Simulation summary

| Crystal | Symmetry | System | Functional | Remark | Calculated bandgap energy [eV] | measured |
|---|---|---|---|---|---|---|
| SnSeO | P3_1, No. 144 | - | WC | - | 1.03 | - |
| YTaN2O | Pmc21 | at 20 GPa | revPBE0 | - | 2.53 | YTaN2O (alloy, Pnma) at ambient pressure: band gap = 2.1 eV (diffuse reflectance) |
| V2Cr3 | I4/mmm | - | MS-B86bl | - | 0.00 | - |
| BaAlAsPO8 | P3m1 | +5.4% shear strain between [1-100] and [0001] | DFT-HSE06 | - | 0.00 | - |
| Lu2Ba2O5 | P4/mmm, No. 123 | - | HISS+SOC | - | 4.08 | - |
| PdCsO6Br | P312, No. 149 | +2.25% biaxial strain in the (11-20) plane, other dimensions held | DD-r2SCANH | - | 3.71 | - |
| Ba2SeH2 | I4/mmm, No. 139 | -0.8% uniaxial strain along [100] | ωB97X | - | 7.59 | - |
| Co4WNb | F-43m, No. 216 | - | vdW-DF2 | - | 0.00 | - |
| MgZrHg | P4/nmm | - | BEEF-vdW | - | 0.00 | - |
| Ti2CaBaO6 | Cm, No. 8 | - | DFT-PBEsol | doubtful: it relaxed to a cell whose proportions differ from the given one's by over 8% | 2.09 | - |
| Zr4B3C | Pm-3m, No. 221 | - | DFT-HSE06 | - | 0.00 | - |
| CeCs2Cl6 | Fm-3m, No. 225 | - | DFT-PBEsol | - | 1.85 | - |